Calculations on HgBe3S3Se (No. 156) with DFT (PBE) yield a density ρ of 4.696 g cm⁻³, a mean nearest-neighbour (NN) spacing of 2.180 angstrom, an a of 3.646 angstrom, a c of 12.37 angstrom and an average Be-site bond length (4 nearest neighbors) of 2.196 angstrom. Calculations on rock-salt CsI with r2SCAN meta-GGA yield a density ρ of 3.648 g cm⁻³, a mean nearest-neighbour (NN) spacing of 3.896 angstrom, an a of 7.792 angstrom and an average I-site bond length (6 nearest neighbors) of 3.896 angstrom. In experiments on it, a = 7.66 Å (β, rock-salt). In experiments on CsI (CsCl type, Pm-3m), the density is 4.51 g/cm³. With DFT (PBE), we obtain for AgNiAl2 (No. 160) a density ρ of 6.071 g cm⁻³, a mean nearest-neighbour (NN) spacing of 2.599 angstrom, an a of 2.853 angstrom, a c of 25.66 angstrom and an average Ni-site bond length (12 nearest neighbors) of 2.720 angstrom. Calculations on CoNiAl2 (P3m1) with DFT (PBEsol) yield a density ρ of 5.669 g cm⁻³, a mean nearest-neighbour (NN) spacing of 2.417 angstrom, an a of 2.697 angstrom, a c of 23.94 angstrom and an average Ni-site bond length (12 nearest neighbors) of 2.574 angstrom. With DFT (PBE), we obtain for Hg2PBr (No. 156) a density ρ of 7.780 g cm⁻³, a mean nearest-neighbour (NN) spacing of 2.736 angstrom, an a of 4.119 angstrom, a c of 7.437 angstrom and an average P-site bond length (6 nearest neighbors) of 2.735 angstrom. With DFT (PBEsol), we obtain for Hg2MgZn3Se6 (No. 1) (P1-type order, 43% pairs of dissimilar atoms) a density ρ of 6.059 g cm⁻³, a mean nearest-neighbour (NN) spacing of 2.487 angstrom, an a of 7.169 angstrom, a b lattice parameter of 9.236 angstrom and a c of 9.254 angstrom. Calculations on ZrPbTe4 (No. 36) with PBE+D3(BJ) yield a density ρ of 7.228 g cm⁻³, a mean nearest-neighbour (NN) spacing of 2.878 angstrom, an a of 4.044 angstrom, a b lattice parameter of 15.92 angstrom, a c of 11.55 angstrom and an average Pb-site bond length (4 nearest neighbors) of 2.978 angstrom. Calculations on Bi2TiAlO6 (No. 87) with DFT-LDA yield a density ρ of 8.809 g cm⁻³, a mean nearest-neighbour (NN) spacing of 2.017 angstrom, an a of 5.327 angstrom, a c of 7.821 angstrom and an average Ti-site bond length (6 nearest neighbors) of 1.968 angstrom. With DFT (PBEsol), we obtain for Ce3InO (No. 221) a density ρ of 8.217 g cm⁻³, a mean nearest-neighbour (NN) spacing of 2.605 angstrom, an a of 4.811 angstrom and an average Ce-site bond length (2 nearest neighbors) of 2.406 angstrom. Experiment gives it a = 4.997 Å (X-ray powder diffraction). Calculations on SnSi11 (No. 5) with r2SCAN meta-GGA yield a density ρ of 2.801 g cm⁻³, a mean nearest-neighbour (NN) spacing of 2.369 angstrom, an a of 12.35 angstrom, a b lattice parameter of 5.530 angstrom, a c of 7.821 angstrom and a ∠(a, c) of the conventional cell of 108.4 °. With DFT (PBEsol), we obtain for alpha-ZrSi (No. 62) a density ρ of 5.734 g cm⁻³, a mean nearest-neighbour (NN) spacing of 2.588 angstrom, an a of 6.942 angstrom, a b lattice parameter of 3.774 angstrom, a c of 5.275 angstrom and an average Si-site bond length (9 nearest neighbors) of 2.699 angstrom. In experiments on it, the density is 5.56 g/cm³ (B27 orthorhombic) and a = 6.993, b = 3.784, c = 5.3 Å (powder, Debye-Scherrer XRD, on the paper's own axes). Calculations on Cs2AgYCl6 (No. 225) (uniaxially strained by +4.5% along [001]) with DFT (PBEsol) yield a density ρ of 3.724 g cm⁻³, a mean nearest-neighbour (NN) spacing of 2.828 angstrom, a distance from chlorine to the closest atom in its first coordination shell of 2.603 angstrom, a distance from chlorine to the furthest atom in its first coordination sphere of 2.892 angstrom and a strain averaged over the two transverse directions of -1.164 %. Calculations on pyrochlore Lu2Ti2O7 (No. 227) with r2SCAN meta-GGA yield a density ρ of 7.410 g cm⁻³, a mean nearest-neighbour (NN) spacing of 2.008 angstrom, an a of 9.999 angstrom and an average Ti-site bond length (6 nearest neighbors) of 1.949 angstrom. Experiment gives it a density of 7290 kg/m³ and a = 10.024 Å (cubic pyrochlore, 0 K, powder X-ray diffraction). Calculations on B2 NiAl (No. 221) (uniaxially strained by -1% along [110]) with DFT (PBE) yield a density ρ of 5.897 g cm⁻³, a mean nearest-neighbour (NN) spacing of 2.495 angstrom, a distance from nickel to the closest atom in its first coordination shell of 2.495 angstrom, a distance from nickel to the furthest atom in its first coordination sphere of 2.510 angstrom and a strain averaged over the two transverse directions of 0.282 %. Measurements on unstrained NiAl (Pm-3m) find a density of 5.86 g/cm³. With DFT (PBE), we obtain for InGaN2 (No. 156) a density ρ of 6.345 g cm⁻³, a mean nearest-neighbour (NN) spacing of 2.034 angstrom, an a of 3.398 angstrom, a c of 11.12 angstrom and an average N-site bond length (4 nearest neighbors) of 2.085 angstrom. With DFT (PBE), we obtain for LaPtIn (P-62m) a density ρ of 10.20 g cm⁻³, a mean nearest-neighbour (NN) spacing of 2.974 angstrom, an a of 7.761 angstrom, a c of 4.201 angstrom and an average Pt-site bond length (9 nearest neighbors) of 3.048 angstrom. Experiment gives LaPtIn (P-62m) a = 7.699, c = 4.133 Å (hexagonal ZrNiAl-type, 300 K, powder XRD). With DFT (PBE), we obtain for TaSiC2 (Pm) a density ρ of 7.798 g cm⁻³, a mean nearest-neighbour (NN) spacing of 1.953 angstrom, an a of 5.692 angstrom, a b lattice parameter of 3.219 angstrom, a c of 13.54 angstrom and a ∠(a, c) of the conventional cell of 90.97 °. Calculations on FeSb3 skutterudite with DFT (PBE) yield a density ρ of 7.224 g cm⁻³, a mean nearest-neighbour (NN) spacing of 2.553 angstrom, an a of 9.183 angstrom and an average Fe-site bond length (6 nearest neighbors) of 2.553 angstrom. As measured, FeSb3 (Im-3) has a = 9.212 Å (skutterudite). Calculations on ScNi6C2Te2 (Pm) with DFT (PBEsol) yield a density ρ of 7.143 g cm⁻³, a mean nearest-neighbour (NN) spacing of 2.019 angstrom, an a of 6.443 angstrom, a b lattice parameter of 3.599 angstrom, a c of 7.034 angstrom and a ∠(a, c) of the conventional cell of 105.4 °. Calculations on La2CuTiS6 (No. 225) with DFT (PBEsol) yield a density ρ of 4.901 g cm⁻³, a mean nearest-neighbour (NN) spacing of 2.487 angstrom, an a of 9.237 angstrom and an average Cu-site bond length (6 nearest neighbors) of 2.287 angstrom. With DFT (PBE), we obtain for CuNb2MoCo8 (No. 115) a density ρ of 9.145 g cm⁻³, a mean nearest-neighbour (NN) spacing of 2.476 angstrom, an a of 4.712 angstrom, a c of 6.679 angstrom and an average Cu-site bond length (16 nearest neighbors) of 2.787 angstrom. With DFT (PBEsol), we obtain for Al4PSb2As (No. 6) a density ρ of 3.768 g cm⁻³, a mean nearest-neighbour (NN) spacing of 2.470 angstrom, an a of 5.837 angstrom, a b lattice parameter of 4.147 angstrom, a c of 8.327 angstrom and a ∠(a, c) of the conventional cell of 90.02 °. With DFT (PBE), we obtain for InBAs2 (P3m1) a density ρ of 5.421 g cm⁻³, a mean nearest-neighbour (NN) spacing of 2.294 angstrom, an a of 3.836 angstrom, a c of 13.24 angstrom and an average In-site bond length (4 nearest neighbors) of 2.572 angstrom. Calculations on Sn3GeO8 (Cm) with DFT (PBE) yield a density ρ of 5.657 g cm⁻³, a mean nearest-neighbour (NN) spacing of 1.952 angstrom, an a of 12.80 angstrom, a b lattice parameter of 3.956 angstrom, a c of 6.755 angstrom and a ∠(a, c) of the conventional cell of 107.1 °. Calculations on Ge (No. 206) (-1.5% (110) biaxial strain) with r2SCAN meta-GGA yield a density ρ of 5.840 g cm⁻³, a mean nearest-neighbour (NN) spacing of 2.423 angstrom, a distance from germanium to the closest atom in its first coordination shell of 2.422 angstrom, a distance from germanium to the furthest atom in its first coordination sphere of 2.506 angstrom and a strain along the (110) plane normal of 0.822 %. When Ge (δ, cubic, Ia-3) is measured, the density is 5846 kg/m³ (metastable, decompressed from high pressure). With DFT (PBEsol), we obtain for Cs2SnGeBr6 (No. 83) a density ρ of 4.374 g cm⁻³, a mean nearest-neighbour (NN) spacing of 2.977 angstrom, an a of 7.910 angstrom, a c of 5.683 angstrom and an average Br-site bond length (2 nearest neighbors) of 2.823 angstrom. Calculations on KAlTi2O6 (No. 25) with DFT (PBEsol) yield a density ρ of 3.207 g cm⁻³, a mean nearest-neighbour (NN) spacing of 1.858 angstrom, an a of 3.715 angstrom, a b lattice parameter of 7.816 angstrom and an average Al-site bond length (12 nearest neighbors) of 2.695 angstrom. Calculations on PbRu2HfO6 (No. 123) with DFT (PBEsol) yield a density ρ of 9.852 g cm⁻³, a mean nearest-neighbour (NN) spacing of 2.087 angstrom, an a of 3.809 angstrom, a c of 7.943 angstrom and an average Hf-site bond length (12 nearest neighbors) of 2.493 angstrom. Calculations on Ga2NP (P-6m2) with rVV10 yield a density ρ of 3.675 g cm⁻³, a mean nearest-neighbour (NN) spacing of 2.112 angstrom, an a of 3.658 angstrom, a c of 7.191 angstrom and an average Ga-site bond length (3 nearest neighbors) of 2.112 angstrom. Calculations on KInF4 (No. 119) with DFT (PBE) yield a density ρ of 3.510 g cm⁻³, a mean nearest-neighbour (NN) spacing of 2.137 angstrom, an a of 7.930 angstrom, a c of 3.460 angstrom and an average In-site bond length (4 nearest neighbors) of 2.020 angstrom. With DFT-LDA, we obtain for InGaAs2 (No. 31) a density ρ of 5.641 g cm⁻³, a mean nearest-neighbour (NN) spacing of 2.470 angstrom, an a of 4.094 angstrom, a b lattice parameter of 7.135 angstrom, a c of 6.739 angstrom and an average As-site bond length (4 nearest neighbors) of 2.522 angstrom. Calculations on PbCaZr2O6 (No. 121) with r2SCAN meta-GGA yield a density ρ of 6.397 g cm⁻³, a mean nearest-neighbour (NN) spacing of 2.186 angstrom, an a of 5.716 angstrom, a c of 8.352 angstrom and an average Pb-site bond length (8 nearest neighbors) of 2.763 angstrom.